First-principles data

| compound | space group | theory | estimated energy of Ce³⁺'s 5d-4f emission [eV] |
|---|---|---|---|
| Rb$_2$CaH$_4$ | I4/mmm | an estimate of Ce³⁺'s light (r²SCAN+U ΔSCF and a learned potential's force constants, scaled to measurement) | 1.89 |
| ordered Ba$_{0.5}$Ca$_{0.5}$CO$_3$ | P321 | an estimate of Ce³⁺'s light (r²SCAN+U ΔSCF and a learned potential's force constants, scaled to measurement) | 3.25 |
| Y$_4$Zr$_3$O$_{12}$ | P-1 | an estimate of Ce³⁺'s light (PBEsol ΔSCF and a learned potential's force constants, scaled to measurement) | 2.56 |
| RbLuO$_2$ | R-3m | an estimate of Ce³⁺'s light (PBEsol ΔSCF and a learned potential's force constants, scaled to measurement) | 1.99 |